{"formula": "Ba2InBi3", "sg": "Pnma", "xc": "r2SCAN meta-GGA", "compression modulus [GPa]": 27}
{"formula": "GaZr4N3", "sg": "No. 194", "case": "(10-10) face", "xc": "r2SCAN meta-GGA", "specific surface energy [J/m²]": 1.74}
{"formula": "Sr7Mg16CdP16", "sg": "Cm", "xc": "r2SCANh", "ΔE_f [eV atom⁻¹]": -1.08}
{"formula": "CsCuO", "sg": "I4/mmm", "xc": "r2SCAN+rVV10", "volume [Å³ per atom]": 23.8, "measured": "CsCuO (Ama2): volume 25.60 Å³/atom (diffraction)"}
{"formula": "CdGaSbTe", "sg": "R3m", "xc": "a search for surface states (r2SCAN)", "remark": "may differ on a face or cut of like energy; a narrow gap among heavy atoms, without spin-orbit coupling", "calculated in-gap extent of unoccupied surface states below the bulk CBM [eV]": 0.00, "calculated energy by which filled surface states extend into the bandgap [eV]": 0.00, "calculated total in-gap energy width of surface states [eV]": 0.00}
{"formula": "MnVO4", "sg": "No. 15", "case": "(0 1 1) face", "xc": "r2SCAN meta-GGA", "remark": "on (011), C next to Mn, H to Mn and O", "activation barrier E_a for dissociating gaseous CH4 on the surface with the exchange-correlation functional employed [eV]": 0.84, "energy barrier for CH4 dissociation from the molecularly adsorbed state with the chosen functional [eV]": 1.08, "E_TS for CH4 dissociation with this run's functional [eV]": 0.84}
{"formula": "Sr24Hf6O35Te", "sg": "No. 1", "case": "gap: HSE06, wavelength: 589, thickness: 500", "xc": "an independent-particle absorption spectrum (r2SCAN, shifted to HSE06's gap)", "calculated optical absorption edge minus bandgap [eV]": 0.29, "n(589 nm)": 1.97, "Δn at 589 nm": 0.047}
{"formula": "Mg3Te2Se", "sg": "Cc", "case": "(22-1) surface", "xc": "r2SCAN meta-GGA", "specific surface energy [J/m²]": 0.53}
{"formula": "LaAsTe", "sg": "No. 62", "case": "temperature: 300", "xc": "r2SCAN meta-GGA", "lattice contribution to the thermal conductivity at 300 K, maximized over direction (Boltzmann equation, r2SCAN functional) [W/m·K]": 5.51, "direction-averaged phonon thermal conductivity of the isotopically pure crystal at 300 K from the Boltzmann transport equation with r2SCAN [W/m·K]": 4.04, "r2SCAN BTE 4ph share of heat-carrying phonon scattering at T = 300 K [%]": 5.7, "Λ_50 at 300 K (phonon BTE, r2SCAN) [nm]": 27.3, "κ_lat along the a axis at 300 K from the phonon Boltzmann equation in r2SCAN [W/m·K]": 3.65, "lattice thermal conductivity along the b axis at 300 K (BTE, r2SCAN) [W/m·K]": 5.51}
{"formula": "Sc7Mo12TcO48", "sg": "No. 1", "xc": "HSE06 hybrid DFT", "calculated E_g (direct) [eV]": 1.34}
{"formula": "Sr3Ni6Sb4As2", "sg": "No. 71", "case": "(1 3 0) face, slab: large", "xc": "BEEF-vdW, on RPBE's structures", "E_ads(C) from BEEF-vdW [eV]": 2.62}
{"formula": "TiAs2O7", "sg": "C2/c", "xc": "HSE06 hybrid DFT", "calculated E_g (direct) [eV]": 4.81, "calculated E_g (with SOC) [eV]": 4.58}